Calculations on La₂Y₃Ta₂O₁₂ in C2/m, #12 with SevenNet-l3i5 (machine-learned potential) yield a shear modulus (Hill average) of 57.38 GPa, a Young's modulus (Hill average) of 151.8 GPa, a highest zone-centre vibration of the computed cell of 761.7 cm⁻¹, an energy of mixing from La5Ta2O12 and Y5Ta2O12 in the C2/m structure of 16.71 meV/atom, a Poisson's ratio (Hill average) of 0.323 and a longitudinal speed of sound in a polycrystal of 5.764 km/s.
With DFT (PBEsol), we obtain for Ca₆InGaO₂ in Fm3̄m, #225 (P = 2 GPa) (remark: without LO-TO splitting) a highest zone-center phonon of 349 cm-1.
With PET-OMAD-S (machine-learned potential), we obtain for scheelite zirconium germanate (P = 10 GPa) a bulk modulus of 262 GPa. In experiments on ZrGeO4 (I41/a) at ambient pressure, the bulk modulus is 238 GPa.
With r2SCAN meta-GGA, we obtain for V₃Ni₂ in I4/mmm, #139 (uniaxial strain ε = +1% along [001]) a lowest optical phonon at the zone centre (negative if imaginary) of 114.5 cm⁻¹.
With r2SCAN+SOC, we obtain for Ti₃WAl₂ in P4/mmm, #123 a formation energy of -0.33 eV/atom.
With HSE06 hybrid DFT, we obtain for NaRbSe in P4/nmm a calculated smallest direct gap of 2.268 eV.
With HSE06 hybrid DFT, we obtain for TaV₂SiC₄ in P3m1, #156 a bulk modulus of 223 GPa.
With DFT-LDA, we obtain for NiAgAl₂ in R3m, #160 a calculated band gap of 0.00 eV.
Calculations on double perovskite strontium aluminum tantalate in Fm3̄m, #225 (uniaxial strain ε = +2.4% along [001]) with r2SCAN meta-GGA yield a lowest optical phonon at the zone centre (negative if imaginary) of -40.57 cm⁻¹.
Calculations on YSeO₃F in P2₁/m, #11 with HSE06 hybrid DFT yield a calculated smallest direct gap of 5.612 eV.
With DFT (PBEsol), we obtain for ordered Rb₂S₀.₅Te₀.₅ in R3̄m, #166 a static dielectric constant of 6.5.
Calculations on Cs2PbI2At2 in I4/mmm (at 1.5 GPa) with r2SCAN+SOC yield a volume of 51.0 Å³/atom.
Calculations on Rb₂AgRhH₆ in P3̄m1, #164 ((0001) biaxial strain, ε∥ = -4.5%, ε⊥ = 0) with optB88-vdW yield an energy relative to the unstrained cell of 11.34 meV/atom and a mean in-plane stress, positive in tension of -2.766 GPa.
With DFT-LDA, we obtain for ZrNbAl in P6₃/mmc, #194 a density of states within about 0.2 eV of the Fermi level of 0.466 states/eV per atom.
With DFT (PBEsol), we obtain for Heusler MnCo2Si in Fm-3m a volume of 10.7 Å³/atom. In the lab, it shows a volume of 11.09 Å³/atom (diffraction).
With DFT (PBEsol), we obtain for BaSr2CdTe4 in P2/m a bulk modulus of 35 GPa.
With DFT (PBEsol), we obtain for Sc₂Zn in Cmcm, #63 an elastic Debye temperature of 357.1 K.
Calculations on Sb₂Al₃N₅ in I4̄m2, #119 (P = 3 GPa) with DFT (PBEsol) yield a density of states within about 0.2 eV of the Fermi level of 0.208 states/eV per atom.
Calculations on BiSbTe₂S in P2/m, #10 with r2SCAN+D3(BJ) yield a lattice constant a of 7.294 Å, a lattice constant b of 4.200 Å, a lattice constant c of 10.36 Å, a density of 6.651 g/cm³, a mean distance to the nearest neighbour of 2.951 Å and a β of the conventional cell of 103.6 °.
With HSE06 hybrid DFT, we obtain for ZnTlAlSe3Te in P1 (-1.5% biaxial strain in the (001) plane) a calculated band gap of 1.30 eV.
With HSE06 hybrid DFT, we obtain for MgZr₂Rh in P4mm, #99 a calculated band gap of 0.00 eV.
Calculations on Cr₂Mn₃Al in P4/mmm, #123 (-1.5% equibiaxial strain in (001)) with MS-B86bl yield a volume of 11.0 Å³/atom.
Calculations on δ-AuSn in P6₃/mmc, #194 with DFT (PBEsol) (remark: without LO-TO splitting) yield a highest zone-center phonon of 162 cm-1.
With DD-RSH-CAM+SOC, we obtain for CaLaAsSe in R3m, #160 a calculated smallest direct gap of 1.846 eV.